MgPt4Sn7 (I-42m) | GGA-PBEsol | average volume per atom: 21.9 Å³/atom
NaGeP (P6₃mc, No. 186) | r²SCAN | average volume per atom: 21.6 Å³/atom
CaCu₅Al₇ (Imm2, No. 44) | r²SCAN | average volume per atom: 14.7 Å³/atom
KZn₇Pd₇NbF₄₈ (P1, No. 1) | r2SCAN0 | average volume per atom: 12.6 Å³/atom
TiTa₂AlB₄ (P6₃/mmc, No. 194) | r²SCAN | average volume per atom: 10.9 Å³/atom
CsSe₄S₅ (P1, No. 1) | r2SCAN+rVV10 | average volume per atom: 31.6 Å³/atom
PdPt5 (P-3m1) | r²SCAN | average volume per atom: 15.2 Å³/atom
Fe₂(TeO₃)₃ (P6₃/m, No. 176) | r²SCAN | average volume per atom: 15.3 Å³/atom
Mo₂Au₂CO₂ (P3̄m1, No. 164) | r²SCAN | average volume per atom: 13.0 Å³/atom
CaB₂O₄ (P6₃, No. 173) | r²SCAN | average volume per atom: 8.9 Å³/atom [experiment: CaB2O4 (Pccn): volume 10.35 Å³/atom (diffraction)]
Mg₂ZrSn₂Se₈ (P2₁2₁2₁, No. 19) | r²SCAN | average volume per atom: 26.3 Å³/atom
Sc₅Pt₂₆Te₁₀ (I4, No. 79) | r²SCAN | average volume per atom: 20.4 Å³/atom